First-principles data

At the HISS level, the point defect Ce_Pu in Na3O4Pu (space group Fmmm) (1 out of 4) (remark: doubtful) shows a calculated max. energy gap near E_F of 2.089 eV. At the PBE0-1/3 level, CaMg6O8V (space group P4/mmm) (remark: doubtful) shows a calculated max. energy gap near E_F of 4.107 eV. According to hybrid DFT (HSE06), the point defect Ag_Cu in Cu2In2S3Te (space group C2) (1 out of 8) has a calculated max. energy gap near E_F of 1.092 eV and a calculated energy separation between the highest filled and lowest empty states of 1.092 eV. At the DFT (PBEsol) level, the point defect S_N in cubic antiperovskite BiNSr3 (1 out of 7) shows a calculated max. energy gap near E_F of 0.451 eV and a calculated energy separation between the highest filled and lowest empty states of 0.000 eV. When BiNSr3 (Pm-3m) is measured, the optical gap is 0.89 eV (at an unstated temperature, by diffuse reflectance, on a powder). At the DFT (LDA) level, V substituting for Ta in Ca2Ta2O7 (space group C2/m) (1 in 6) shows a calculated max. energy gap near E_F of 3.470 eV and a calculated energy separation between the highest filled and lowest empty states of 3.470 eV. At the r²SCAN+rVV10 level, Cl substituting for O (site 1 of 6) in WMoO6 (space group Pm) (1 in 24) (remark: doubtful: the moment doesn't fit the electron count, so bands are partly filled on this k-mesh) shows a calculated max. energy gap near E_F of 1.365 eV and a calculated energy separation between the highest filled and lowest empty states of 0.000 eV. At the hybrid DFT (HSE06) level, the point defect Te_P (site 4 of 6) in P3Ru (space group P-1) (1 out of 36) shows a calculated max. energy gap near E_F of 1.657 eV and a calculated energy separation between the highest filled and lowest empty states of 0.000 eV. According to hybrid DFT (HSE06), the neutral point defect Ca_i in AsCaMg2P (space group P3m1) (30 atoms per supercell) has a calculated max. energy gap near E_F of 1.613 eV and a calculated energy separation between the highest filled and lowest empty states of 0.000 eV. According to hybrid DFT (HSE06), W substituting for Lu (site 2 of 2) in Lu2SiO5 (space group P21/c) (1 in 8) has a calculated max. energy gap near E_F of 2.812 eV, a calculated energy separation between the highest filled and lowest empty states of 2.737 eV and a cell spin magnetic moment of 3 μ_B. Measurements on undoped Lu2SiO5 (C2/c) find an optical gap of 6.6 eV (8 K). At the r²SCAN+rVV10 level, a neutral Zr vacancy in ZrBr2I2 (space group P-1) (30-atom cell) shows a calculated max. energy gap near E_F of 1.149 eV and a calculated energy separation between the highest filled and lowest empty states of 1.149 eV. At the hybrid DFT (HSE06) level, ordered Sc0.5Al0.5N (space group C2/m) shows a calculated max. energy gap near E_F of 1.934 eV and a calculated energy separation between the highest filled and lowest empty states of 1.934 eV. According to hybrid DFT (HSE06), the point defect Au_Ge in chalcopyrite-type GeP2Zn (1 out of 8) has a calculated max. energy gap near E_F of 1.155 eV and a calculated energy separation between the highest filled and lowest empty states of 0.000 eV. In the lab, undoped GeP2Zn (I-42d) shows a band gap of 2.0 eV (single crystal, absorption edge and electroreflectance). According to HSE06+D3(BJ), the point defect In_Ge (next to 6 Se) in GeSSe3Sn (space group P3m1) (1 out of 6) has a calculated max. energy gap near E_F of 0.661 eV and a calculated energy separation between the highest filled and lowest empty states of 0.000 eV. At the SCAN0 level, the neutral point defect As_In (next to 3 As and 1 P) in AsIn3P2 (space group P63mc) (36 atoms per supercell) shows a calculated max. energy gap near E_F of 1.272 eV, a calculated energy separation between the highest filled and lowest empty states of 1.272 eV, a cell spin magnetic moment of 0.000 μ_B and a maximum local spin moment of 0.000 μ_B. According to PBEsol0, Ag2CsHfRbSe4 (space group P2) has a calculated max. energy gap near E_F of 3.217 eV and a calculated energy separation between the highest filled and lowest empty states of 3.217 eV. According to PBE0-1/3, the neutral point defect V_F (next to 1 Al and 1 Mg) in weberite (AlF7MgNa2) (44 atoms per supercell) has a calculated max. energy gap near E_F of 6.574 eV, a calculated energy separation between the highest filled and lowest empty states of 3.331 eV, a cell spin magnetic moment of 1 μ_B and a maximum local spin moment of 0.060 μ_B.